Computed values

## SrMgPdSn2 (F222)
DFT-PBEsol results
volume: 24.3 Å³/atom

## IrAl5 (Pmmm)
MACE-MPA-0 (machine-learned potential) results
volume: 15.0 Å³/atom

## CaCuMnGe2 (I-4m2)
DFT (LDA) results
volume: 16.5 Å³/atom

## ScAgSn (P6_3mc)
r2SCAN+SOC results
volume: 21.5 Å³/atom
measured: ScAgSn (P-62m): volume 20.94 Å³/atom (293 K, diffraction)

## ordered CdSe0.25Te0.75 (Pm), (001) plane strained biaxially by -1%
DFT-PBEsol results
volume: 32.3 Å³/atom

## Sr4PBiO (I4mm)
DFT-PBEsol results
volume: 28.5 Å³/atom

## ditantalum silicide (I4/mcm)
PET-OMAD-S (machine-learned potential) results
volume: 15.8 Å³/atom

## MgFeF6 (R-3)
SOGGA11 results
remark: doubtful
volume: 14.1 Å³/atom